1. ordered NbAs0.375P0.625 [#25], substitutional Sb on the P site (site 3 of 5), Sb doping level: 10%: r2SCAN cell length a 3.393 Å, unit-cell edge length b 3.423 Å, lattice constant c 23.30 Å, avg. dopant–NN distance (6 neighbors) 2.676 Å, ΔV_atom/V_atom 2.037 %
2. Li3SbS3 [#148], substitutional Si on the Sb site, substituted fraction x = 1/4: r2SCAN cell length a 7.091 Å, lattice constant c 20.23 Å, avg. dopant–NN distance (3 neighbors) 2.151 Å, ΔV_atom/V_atom 0.395 %
3. La3Ni4Ga2 [#12], substitutional Al on the Ga site, substituted fraction x = 1/6: r2SCAN cell length a 10.30 Å, unit-cell edge length b 4.230 Å, lattice constant c 8.183 Å, avg. dopant–NN distance (5 neighbors) 2.471 Å, ΔV_atom/V_atom 0.268 %
4. BaMg2AuAg [#107]: r2SCAN cell length a 4.495 Å, lattice constant c 12.79 Å
5. Ge8SSe7 [Cm]: r2SCAN+rVV10 cell length a 9.042 Å, unit-cell edge length b 7.560 Å, lattice constant c 10.91 Å
6. CeNi9Si2 [#141], substitutional Co on the Ni site (12-fold site), substituted fraction x = 1/18: r2SCAN cell length a 9.704 Å, lattice constant c 6.111 Å, avg. dopant–NN distance (12 neighbors) 2.561 Å, ΔV_atom/V_atom -0.263 %
7. ordered AlAs0.8Sb0.2 [#8], substitutional Ge on the As site (site 2 of 2), substituted fraction x = 1/12: r2SCAN cell length a 7.079 Å, unit-cell edge length b 20.44 Å, lattice constant c 4.075 Å, avg. dopant–NN distance (4 neighbors) 2.445 Å, ΔV_atom/V_atom 0.286 %
8. Pt3Al [#221], substitutional Sn on the Al site, substituted fraction x = 1/8: r2SCAN cell length a 3.907 Å, avg. dopant–NN distance (12 neighbors) 2.814 Å, ΔV_atom/V_atom 1.367 %
9. BaH2TeO2F4 [#31]: HSE06 cell length a 8.338 Å, unit-cell edge length b 7.138 Å, lattice constant c 4.719 Å, density 4.433 g/cc, average nearest-neighbor distance 1.709 Å, closest atom–atom distance 0.974 Å; vs experiment: a = 7.501, b = 8.652, c = 4.214 Å (300 K, X-ray diffraction, on the paper's own axes)
10. Rh2AgSn4 [#166], substitutional Ru on the Rh site, substituted fraction x = 1/8: r2SCAN cell length a 4.270 Å, lattice constant c 28.19 Å, avg. dopant–NN distance (8 neighbors) 2.719 Å, ΔV_atom/V_atom 0.012 %
11. YInSe3 [#8]: HSE06+D3 cell length a 7.177 Å, unit-cell edge length b 4.143 Å, lattice constant c 9.737 Å, density 5.054 g/cc, average nearest-neighbor distance 2.645 Å, mean Se NN distance 2.643 Å
12. Hf3Ta4NbC8 [#10], substitutional Si on the C site (next to 3 Hf, 1 Nb and 2 Ta), substituted fraction x = 1/16: r2SCAN cell length a 6.484 Å, unit-cell edge length b 3.231 Å, lattice constant c 9.127 Å, avg. dopant–NN distance (6 neighbors) 2.417 Å, ΔV_atom/V_atom 3.157 %
13. BaW4O12 [#229], substitutional Mo on the W site, substituted fraction x = 1/8: r2SCAN cell length a 7.722 Å, avg. dopant–NN distance (6 neighbors) 1.944 Å, ΔV_atom/V_atom -0.031 %
14. Y4Co3Ga [#25]: PBEsol cell length a 3.965 Å, unit-cell edge length b 4.016 Å, lattice constant c 10.19 Å, density 6.160 g/cc, average nearest-neighbor distance 2.592 Å, average bond length from Co to its 2 closest atoms 2.306 Å
15. Sc2In2Al3N7 [#166], substitutional Si on the Al site (site 1 of 2), Si doping level: 11.1%: r2SCAN cell length a 3.075 Å, lattice constant c 53.16 Å, avg. dopant–NN distance (6 neighbors) 2.016 Å, ΔV_atom/V_atom -0.678 %
16. Sr2Pd3ZnSi4 [#21], substitutional Ga on the Si site (site 3 of 3), substituted fraction x = 1/12: r2SCAN cell length a 6.043 Å, unit-cell edge length b 6.065 Å, lattice constant c 10.21 Å, avg. dopant–NN distance (5 neighbors) 2.639 Å, ΔV_atom/V_atom 0.821 %
17. TaNb2As [#82]: r2SCAN cell length a 10.35 Å, lattice constant c 5.165 Å, density 10.60 g/cc, average nearest-neighbor distance 2.615 Å, closest atom–atom distance 2.609 Å
18. CdHg2S3 [Cmc21]: r2SCAN cell length a 12.54 Å, unit-cell edge length b 7.244 Å, lattice constant c 6.822 Å, density 6.534 g/cc, average nearest-neighbor distance 2.550 Å, closest atom–atom distance 2.544 Å
19. Cu3BiSe4 [#121], substitutional Zr on the Bi site, substituted fraction x = 1/4: r2SCAN cell length a 5.705 Å, lattice constant c 11.37 Å, avg. dopant–NN distance (4 neighbors) 2.573 Å, ΔV_atom/V_atom -1.023 %
20. RhSn2 [#140]: r2SCAN cell length a 6.429 Å, lattice constant c 5.724 Å, density 9.554 g/cc, average nearest-neighbor distance 2.801 Å, closest atom–atom distance 2.801 Å; vs experiment: a = 6.412, c = 5.655 Å (high-temperature form, CuAl2 type (C16), X-ray diffraction); RhSn2 (CoGe2 type): density = 9.39 g/cm³ (low-temperature form)
21. ordered Sn0.125Ge0.75Si0.125 [#156], substitutional As on the Ge site (site 8 of 12), substituted fraction x = 1/36: r2SCAN cell length a 4.074 Å, lattice constant c 26.71 Å, avg. dopant–NN distance (4 neighbors) 2.584 Å, ΔV_atom/V_atom 0.492 %
22. NbSe2 [#194], substitutional Pt on the Nb site (site 2 of 2), substituted fraction x = 1/16: r2SCAN+D3(BJ) cell length a 3.460 Å, lattice constant c 25.21 Å, avg. dopant–NN distance (6 neighbors) 2.634 Å, ΔV_atom/V_atom 0.278 %
23. RhCo5Ni4 [P1], Cu substituting for Ni (site 2 of 4), 1 in 12: r2SCAN cell length a 4.321 Å, unit-cell edge length b 5.003 Å, lattice constant c 5.614 Å, avg. dopant–NN distance (12 neighbors) 2.512 Å, ΔV_atom/V_atom 0.330 %
24. In6N3PAs2 [#8], substitutional C on the N site (site 2 of 3), substituted fraction x = 1/9: r2SCAN cell length a 14.50 Å, unit-cell edge length b 3.799 Å, lattice constant c 9.461 Å, avg. dopant–NN distance (4 neighbors) 2.244 Å, ΔV_atom/V_atom 0.015 %
25. Ag4TeO4S [P213], P substituting for S, 1 in 4: r2SCAN cell length a 8.725 Å, avg. dopant–NN distance (4 neighbors) 1.550 Å, ΔV_atom/V_atom -0.554 %
26. Y3Ni6Al2 [#229], substitutional La on the Y site, substituted fraction x = 1/12: r2SCAN cell length a 8.904 Å, avg. dopant–NN distance (12 neighbors) 3.025 Å, ΔV_atom/V_atom 0.756 %
27. Ga3AlAs3Sb [#160]: HSE06 cell length a 4.091 Å, lattice constant c 40.15 Å, density 4.989 g/cc, average nearest-neighbor distance 2.476 Å, closest atom–atom distance 2.448 Å
28. YSi3 [#139], substitutional vanadium on the Y site (site 2 of 2), substituted fraction x = 1/8: r2SCAN cell length a 7.172 Å, lattice constant c 10.81 Å, avg. dopant–NN distance (12 neighbors) 3.031 Å, ΔV_atom/V_atom -1.587 %
29. Ti2InN [#166], substitutional Ga on the In site, substituted fraction x = 1/7: r2SCAN cell length a 3.054 Å, lattice constant c 21.01 Å, avg. dopant–NN distance (12 neighbors) 2.980 Å, ΔV_atom/V_atom -1.435 %
30. Hf8C4N3 [#12]: r2SCAN cell length a 9.161 Å, unit-cell edge length b 9.179 Å, lattice constant c 6.481 Å
31. ZrS [I41md]: r2SCAN cell length a 3.445 Å, lattice constant c 12.05 Å, density 5.724 g/cc, average nearest-neighbor distance 2.635 Å, average bond length from S to its 6 closest atoms 2.639 Å
32. Au8Ag3 [#12]: r2SCAN cell length a 9.241 Å, unit-cell edge length b 4.106 Å, lattice constant c 10.48 Å, density 16.43 g/cc, average nearest-neighbor distance 2.900 Å, interaxial angle β in the conventional cell 105.3 °